Al5Ga2P4Sb3 in R3m by PET-OMat-S (machine-learned potential) (remark: without LO-TO splitting) -> maximum zone-center phonon frequency (no LO-TO splitting) 429 cm^-1
AgAlGa2Y in I-4m2 by GGA-PBEsol (remark: without LO-TO splitting) -> maximum zone-center phonon frequency (no LO-TO splitting) 276 cm^-1
Cu3Pt2 in R-3m, under biaxial strain of -2.4% in the (0001) plane by GGA-PBEsol (remark: without LO-TO splitting) -> maximum zone-center phonon frequency (no LO-TO splitting) 255 cm^-1
Ir2VZn in P4/mmm, +2% (001) biaxial strain, out-of-plane dimension fixed by HSE (remark: without LO-TO splitting) -> maximum zone-center phonon frequency (no LO-TO splitting) 287 cm^-1
Y3Zr in Pm-3m by HSE (remark: without LO-TO splitting) -> maximum zone-center phonon frequency (no LO-TO splitting) 152 cm^-1
B2Ba3O12Ti3 in P-62m, under biaxial strain of +1.6% in the (0001) plane by GGA-PBEsol (remark: without LO-TO splitting) -> maximum zone-center phonon frequency (no LO-TO splitting) 1285 cm^-1
CdAlAsS in R3m by WC (remark: without LO-TO splitting) -> maximum zone-center phonon frequency (no LO-TO splitting) 407 cm^-1
AgNi4 in R-3m, lattice fixed to that of Pd4Ag by EAM (force field) (remark: without LO-TO splitting) -> maximum zone-center phonon frequency (no LO-TO splitting) 208 cm^-1
Ba2Br5ClSr in Cm by r²SCAN (remark: without LO-TO splitting) -> maximum zone-center phonon frequency (no LO-TO splitting) 143 cm^-1
C2HfSi in P6_3mc by PET-OMat-S (machine-learned potential) (remark: without LO-TO splitting) -> maximum zone-center phonon frequency (no LO-TO splitting) 824 cm^-1
ordered Ga0.25Al0.75P0.75Sb0.25 in Cm, [010] axis strained uniaxially by -1% by GFN1-xTB (tight binding) (remark: without LO-TO splitting) -> maximum zone-center phonon frequency (no LO-TO splitting) 405 cm^-1
Ba3SiSe5 in I4/mcm by MACE-MPA-0+D3(BJ) (machine-learned potential) (remark: without LO-TO splitting) -> maximum zone-center phonon frequency (no LO-TO splitting) 438 cm^-1
ordered Mg0.25Hg0.75S0.25Te0.75 in Amm2 by GGA-PBEsol (remark: without LO-TO splitting) -> maximum zone-center phonon frequency (no LO-TO splitting) 269 cm^-1
LaMg2Zn2 in I4/mmm, -3% (110) biaxial strain, out-of-plane dimension fixed by vdW-DF2 (remark: doubtful: the differences between the cells may be largely numerical noise or rounding; without LO-TO splitting) -> maximum zone-center phonon frequency (no LO-TO splitting) 301 cm^-1
CdPb4S5 in R-3m by DFT-LDA (remark: without LO-TO splitting) -> maximum zone-center phonon frequency (no LO-TO splitting) 244 cm^-1
F6FePb in R-3, lattice fixed to that of FeSnF6 by PET-OMat-S (machine-learned potential) (remark: without LO-TO splitting) -> maximum zone-center phonon frequency (no LO-TO splitting) 456 cm^-1
GaHf2N in P6_3/mmc, ε = +1.5% along [1-100], all other strain components zero by PET-OMat-S (machine-learned potential) (remark: without LO-TO splitting) -> maximum zone-center phonon frequency (no LO-TO splitting) 527 cm^-1
Mg3Hg3Zn2O8 in P4mm by GGA-PBEsol (remark: without LO-TO splitting) -> maximum zone-center phonon frequency (no LO-TO splitting) 556 cm^-1
CInTi2Y in P4/mmm by GGA-PBEsol (remark: without LO-TO splitting) -> maximum zone-center phonon frequency (no LO-TO splitting) 604 cm^-1
ordered Ga1.5Al0.5NP in P3m1 by GGA-PBEsol (remark: doubtful: differences from other cells or methods may come from unequal k-meshes, smearings or other settings; without LO-TO splitting) -> maximum zone-center phonon frequency (no LO-TO splitting) 602 cm^-1
BiK4Na2P in P-6m2 by HISS (remark: without LO-TO splitting) -> maximum zone-center phonon frequency (no LO-TO splitting) 174 cm^-1
CdGaAsS in R3m by GGA-PBEsol (remark: without LO-TO splitting) -> maximum zone-center phonon frequency (no LO-TO splitting) 312 cm^-1
Al3Co in P6_3/mmc by GGA-PBEsol (remark: without LO-TO splitting) -> maximum zone-center phonon frequency (no LO-TO splitting) 401 cm^-1
Au2Mg6Pd in P-3m1 by MACE-MPA-0 (machine-learned potential) (remark: without LO-TO splitting) -> maximum zone-center phonon frequency (no LO-TO splitting) 273 cm^-1
high-temperature hexagonal barium aluminum oxide, ε = +1.5% along [1-100], all other strain components zero by B3LYP+SOC (remark: without LO-TO splitting) -> maximum zone-center phonon frequency (no LO-TO splitting) 953 cm^-1
In2AlN3 in P3m1, -1% biaxial strain in the (0001) plane by r²SCAN (remark: without LO-TO splitting) -> maximum zone-center phonon frequency (no LO-TO splitting) 764 cm^-1
Cl6Cu2Ge in R-3, lattice fixed to that of Cu2SnCl6 by PET-OMat-S+D3(BJ) (machine-learned potential) (remark: without LO-TO splitting) -> maximum zone-center phonon frequency (no LO-TO splitting) 280 cm^-1
Ge2NiPtSi2 in R-3m, ε = +2.4% along [0001], all other strain components zero by MACE-MPA-0 (machine-learned potential) (remark: without LO-TO splitting) -> maximum zone-center phonon frequency (no LO-TO splitting) 247 cm^-1
AgCaMgSi2 in I-4m2 by HISS (remark: without LO-TO splitting) -> maximum zone-center phonon frequency (no LO-TO splitting) 477 cm^-1
CdI2-type SiS2 in P-3m1, +0.75% uniaxial strain along [11-20] by rev-vdW-DF2 (remark: without LO-TO splitting) -> maximum zone-center phonon frequency (no LO-TO splitting) 555 cm^-1 [expt.: unstrained SiS2 (bulk chain structure of edge-sharing tetrahedra, Ibam): highest zone-centre phonon = 630 cm⁻¹ (Raman)]
C2Sc3 in R-3m, lattice fixed to that of Sc3N2 by HISS (remark: without LO-TO splitting) -> maximum zone-center phonon frequency (no LO-TO splitting) 727 cm^-1
BaHfSe3 in R-3c by GGA-PBEsol (remark: without LO-TO splitting) -> maximum zone-center phonon frequency (no LO-TO splitting) 261 cm^-1